* IrCoNi4Al6 in I4mm, neutral Co-on-Ni antisite (site 1 of 4), 24-atom cell: DFT (LDA) density of states within about 0.4 eV of the Fermi energy 0.500 states/eV per atom, net spin magnetization integrated over the cell 0.001 μB, largest atomic spin magnetic moment 0.001 μB
* ZrNi₂Si₂ in I4/mmm, #139, Mo at the Zr position, 1 in every 5 substituted: DFT (LDA) density of states within about 0.4 eV of the Fermi energy 0.586 states/eV per atom
* L12 TiNi₃: MS0 (remark: doubtful: the average over energy may be far from the value at the Fermi level itself, and can even change the other way) density of states within about 0.4 eV of the Fermi energy 0.574 states/eV per atom
* TiMo₃S₂Se₆ in P3m1, #156: r²SCAN+rVV10 density of states within about 0.4 eV of the Fermi energy 0.124 states/eV per atom
* SrAuP in P-6m2, Ag substituting for Au, 12.5% Ag: DFT-r2SCAN density of states within about 0.4 eV of the Fermi energy 0.203 states/eV per atom
* Ca2YCu4Ge4 in C2/m, Hf substituting for Ca, 1 in 6: DFT-r2SCAN density of states within about 0.4 eV of the Fermi energy 0.327 states/eV per atom
* Y₂CoPtC in P4/mmm, #123, Zn at the Co position, 1 in every 6 substituted: DFT-PBEsol density of states within about 0.4 eV of the Fermi energy 0.500 states/eV per atom
* In4Se3S2 in C2/m, Sb substituting for Se (5-fold site), 16.7% Sb: r²SCAN+SOC density of states within about 0.4 eV of the Fermi energy 0.222 states/eV per atom
* Nb₃Ir in Pm3̄n, #223, Pb at the Ir position, 1 in every 8 substituted: DFT-HSE06 density of states within about 0.4 eV of the Fermi energy 0.623 states/eV per atom
* TaWMo₂N₄ in C2, #5, neutral Ta antisite on the Mo site (site 2 of 2), 24 atoms per supercell: DFT-HSE06 density of states within about 0.4 eV of the Fermi energy 0.395 states/eV per atom
* Sn2Si4C3Ge3 in Pm: AM05 (remark: doubtful) density of states within about 0.4 eV of the Fermi energy 0.238 states/eV per atom
* Pd₅AuIn₃ in P6₃/mcm, #193: r²SCAN+SOC density of states within about 0.4 eV of the Fermi energy 0.340 states/eV per atom
* PdAu12Ag3 in P4/mmm: DFT (LDA) density of states within about 0.4 eV of the Fermi energy 0.309 states/eV per atom
* Ta₃NbC₄ in R3̄m, #166, Ti at the Ta position (site 3 of 3), doped with 16.7% titanium: DFT-HSE06 density of states within about 0.4 eV of the Fermi energy 0.254 states/eV per atom
* In₂BiS in Fddd, #70: BEEF-vdW density of states within about 0.4 eV of the Fermi energy 0.322 states/eV per atom
* hexagonal WC in P6̄m2, #187, Mg at the W position, doped with 6.25% magnesium: rev-vdW-DF2 density of states within about 0.4 eV of the Fermi energy 0.296 states/eV per atom
* FeTi2Si2 in C2/m, Ga substituting for Si (next to 3 Fe, 1 Si and 5 Ti), 1 in 12: TM (remark: doubtful: the average over energy may be far from the value at the Fermi level itself, and can even change the other way) density of states within about 0.4 eV of the Fermi energy 0.656 states/eV per atom
* YMn₂Pd₉ in P4/mmm, #123, Li at the Pd position (site 2 of 4), 1 in every 18 substituted: DFT-PBEsol (remark: not the ground state) density of states within about 0.4 eV of the Fermi energy 0.678 states/eV per atom, spin polarisation in the vicinity of the Fermi level 7.12 %, net spin magnetization integrated over the cell 16.74 μB, largest atomic spin magnetic moment 3.896 μB
* RuPtO4 in P21/c: DFT-HSE06 density of states within about 0.4 eV of the Fermi energy 0.096 states/eV per atom
* TiMoCu in P4/nmm, #129, neutral Cu antisite on the Ti site, 24 atoms per supercell: DFT-r2SCAN density of states within about 0.4 eV of the Fermi energy 0.595 states/eV per atom
* Ag₂TcI₆ in R3̄, #148, neutral interstitial Li atom, 36 atoms per supercell: r²SCAN+rVV10 density of states within about 0.4 eV of the Fermi energy 0.780 states/eV per atom
* VMo₄Si₁₀ in I4/mmm, #139, Sb at the Si position (site 5 of 5), doped with 5% antimony: DFT-HSE06 density of states within about 0.4 eV of the Fermi energy 0.132 states/eV per atom
* FeB in Cmcm, #63: DFT-r2SCAN density of states within about 0.4 eV of the Fermi energy 0.477 states/eV per atom, spin polarisation in the vicinity of the Fermi level -48.67 %, largest atomic spin magnetic moment 2.050 μB; vs measured: FeB (Pnma): ordered moment 1.1 μB (for Fe, 4 K, magnetisation)
* TiNb₂TaC₄ in P4/mmm, #123: DFT-PBEsol density of states within about 0.4 eV of the Fermi energy 0.342 states/eV per atom